Calculated properties

Compound & Symmetry & Theory & Remark & Cell volume per atom [Å³ per atom] & experimental value \\
\hline
La2Cu5Au & Amm2 & r2SCAN meta-GGA & - & 20 & - \\
orthorhombic CrRh5 intermetallic & Amm2 & HSE06 hybrid DFT & - & 13 & - \\
orthorhombic molybdenum tungsten nickel phosphide Mo2WNi3P3 & Amm2 & MACE-MPA-0 (machine-learned potential) & - & 12 & - \\
rhombohedral indium bismuth sulfide In3Bi3S8 & R-3m & PET-OMAD-S (machine-learned potential) & doubtful: it relaxed to a cell whose proportions differ from the given one's by over 8% & 25 & - \\
cubic FeRhPdZn intermetallic & F-43m & r2SCAN+rVV10 & - & 13 & - \\
cubic cobalt silicide Co3Si & Pm-3m & DFT (PBEsol) & - & 10 & - \\
hexagonal calcium copper antimonide CaCuSb & P63/mmc & MACE-MPA-0 (machine-learned potential) & - & 24 & volume 23.29 Å³/atom (diffraction) \\
CaGeO3 perovskite & Pnma & MACE-MPA-0 (machine-learned potential) & - & 11 & volume 10.32 Å³/atom (diffraction) \\
rhombohedral InAsF6 & R-3 & DFT (PBEsol) & - & 16 & - \\
LuSc3HfN4 & Cm & PET-OMat-S (machine-learned potential) & - & 13 & - \\
rock salt NpSb & - & DFT (PBEsol) & - & 29 & volume 30.58 Å³/atom (diffraction) \\
monoclinic La4SiGeBr4 & P2/m & r2SCAN+D3(BJ) & - & 33 & - \\
trigonal Pt2In3 intermetallic & P-3m1 & r2SCAN meta-GGA & - & 20 & - \\
hexagonal lanthanum lutetium oxide LaLuO3 & P-6m2 & DFT (PBEsol) & - & 20 & - \\
trigonal zirconium oxide Zr2O & P-3m1 & r2SCAN meta-GGA & - & 16 & - \\
V3Ag2 & Fmmm & r2SCAN meta-GGA & - & 15 & - \\